{"compound": "Ti3MoSi2", "space_group": "P-3m1", "system": "on the lattice of Ti3MoAl2", "method": "vdW-DF-cx", "density of states within about 0.2 eV of the Fermi energy [states/eV per atom]": 0.820}
{"compound": "tetragonal Co3NbRu3Ta", "space_group": "P4mm, #99", "method": "r²SCAN", "volume [Å^3/atom]": 13.2}
{"compound": "scheelite-type SrMoO4", "space_group": "I41/a", "system": "+3% biaxial strain in the (100) plane", "method": "HSE", "computed VBM–CBM gap [eV]": 5.19}
{"compound": "A15 Nb3Sn", "space_group": "Pm-3n, #223", "system": "-1% uniaxial strain along [111]", "method": "MACE-MPA-0 (machine-learned potential)", "min. optical phonon freq. at Γ (imag. as negative) [1/cm]": 77.82}
{"compound": "orthorhombic BaCu3O4", "space_group": "Cmmm, #65", "system": "+2% biaxial strain in the (010) plane", "method": "GGA-PBEsol", "total magnetic moment per atom [μB per atom]": 0.06}
{"compound": "tetragonal MgTe", "space_group": "P4_2/mnm, #136", "system": "at 1.5 GPa", "method": "optB88-vdW", "volume [Å^3/atom]": 34.8, "experiment": "MgTe (P63mc) at ambient pressure: volume = 32.42 Å³/atom (diffraction)"}
{"compound": "monoclinic N3Ta2W", "space_group": "Cm, #8", "method": "LDA", "density of states within about 0.2 eV of the Fermi energy [states/eV per atom]": 0.333}
{"compound": "V4ZrS5Se5", "space_group": "P3m1", "method": "LDA", "density of states within about 0.4 eV of the Fermi energy [states/eV per atom]": 0.708, "near-EF spin polarization [%]": 27.38, "max. atomic spin moment ms [μ_B]": 0.957}
{"compound": "rhombohedral Cl6Cu2InTl", "space_group": "R-3, #148", "system": "at 4 GPa", "method": "PET-OMat-S (machine-learned potential)", "min. optical phonon freq. at Γ (imag. as negative) [1/cm]": 15.93}
{"compound": "orthorhombic BiCaMgPSr", "space_group": "Cmc2_1, #36", "method": "r²SCAN", "harmonic average of the effective mass of holes over crystal directions [mₑ]": 0.353, "maximum zone-centre phonon frequency ω_max of the modelled cell [1/cm]": 297.5}
{"compound": "tetragonal MgSe4Tl2", "space_group": "P-42m, #111", "method": "GGA-PBEsol", "remark": "doubtful: the gap is so narrow that the bands may be inverted", "harmonic average of the effective mass of holes over crystal directions [mₑ]": 0.114}
{"compound": "cubic SnTe4Zn3", "space_group": "P-43m, #215", "method": "SCAN", "volume [Å^3/atom]": 32.1}
{"compound": "trigonal Al3NP2", "space_group": "P3m1, #156", "system": "-2% biaxial strain in the (0001) plane", "method": "HSE", "strain component in the direction normal to (0001) [%]": 0.931}
{"compound": "orthorhombic MoNb5", "space_group": "Cmmm, #65", "method": "HSE", "E_form [eV/atom]": -0.04}
{"compound": "monoclinic InTi5", "space_group": "P2/m, #10", "method": "GGA-PBEsol", "volume [Å^3/atom]": 17.3}
{"compound": "cubic AlScYZn", "space_group": "F-43m, #216", "method": "OFR2", "E_form [eV/atom]": -0.41}